First-principles data

Formula	Symmetry	Case	measured	Method	Calculated band-gap energy [eV]
NbSSe	P3m1, #156	-	-	HISS	0.00
SrRh₂As₂	I4/mmm, #139	+2.4% axial strain in the [001] direction	-	DFT (PBEsol)	0.00
Co2FeAl	Fm-3m	+1.5% uniaxial strain along [111]	-	HSE06 hybrid DFT	0.00
Ba₂H₃Br	P3̄m1, #164	-	-	optPBE-vdW	2.41
TaNi₂Ga	P4/mmm, #123	-	-	HSE06 hybrid DFT	0.00
Ti₂TaAl₃	P2/m, #10	-	-	HSE12+SOC	0.00
SnS2	R-3m	-0.8% biaxial strain in the (0001) plane	unstrained SnS2 (hexagonal, P-3m1): band gap = 2.3 eV	N12-SX	2.34
B2 RuAl	-	+0.75% (110) biaxial strain	unstrained RuAl (Pm-3m): band gap = 0 eV (metallic, no gap)	HSE06 hybrid DFT	0.00